According to optB88-vdW, ordered Cd0.75Zn0.25S in Cm (uniaxial strain ε = -1.2% along [100]) has a m_e* of 0.13 mₑ.

At the GFN1-xTB (tight binding) level, WS2 in P63/mmc (-0.75% uniaxial strain along [1-100]) shows a calculated smallest direct gap of 2.194 eV. In the lab, unstrained WS2 (P63/mmc) shows a smallest direct gap of 2.0 eV (300 K, A exciton transition energy, exciton binding not added).

At the RPBE level, niobium in Im-3m shows a bulk modulus K of 162 GPa. Experimentally, Nb (Im-3m) has a bulk modulus of 171 GPa (bcc).

At the revPBE level, ordered Si0.25Ge0.75 in P-4m2 shows an average volume per atom of 23 Å³ per atom.

According to MACE-MPA-0 (machine-learned potential), RuNbO4 in Cmmm (uniaxial [100] strain of +3.6%, laterally clamped) has a strain energy E_s of 15.60 meV per atom and a stress along the uniaxial loading direction (positive for tension) of 11.63 GPa.

At the PBE+D3(BJ) level, ordered In0.75Ga0.25Se in Pm (uniaxial strain ε = -2.4% along [100]) shows a m_e* of 0.09 mₑ.

At the PET-OMAD-S+D3(BJ) (machine-learned potential) level, In5Al2SbAs6 in Imm2 shows a formation energy of -0.2 eV atom⁻¹.

According to revPBE, KCu3VS4 in P-43m (remark: without LO-TO splitting) has a highest phonon wavenumber at q = 0 (without LO–TO splitting) of 447 1/cm.

At the GW (G0W0@PBE) level, ordered InP0.5As0.5 in P-4m2 ((110) plane strained biaxially by -0.8%) shows a calculated bandgap of 0.6 eV.

According to PBEsol, rutile nickel fluoride ((001) plane strained biaxially by -1.6%) has a largest local magnetic moment (spin contribution) of 1.612 μB, a strain energy E_s of 3.670 meV per atom and an avg. in-plane stress (+ = tension) of -2.883 GPa. When unstrained NiF2 (rutile, P42/mnm) is measured, the ordered moment is 2 μB (for Ni).

At the PBE level, TaVO5 in P21/m (-0.5% uniaxial strain along [100]) (remark: doubtful) shows a m_e* of 4.79 mₑ.

According to MACE-MPA-0 (machine-learned potential), 3C-silicon carbide in F-43m (uniaxial strain ε = +1.2% along [001]) has an average volume per atom of 11 Å³ per atom. In experiments on unstrained SiC (F-43m), the volume is 10.35 Å³/atom (diffraction).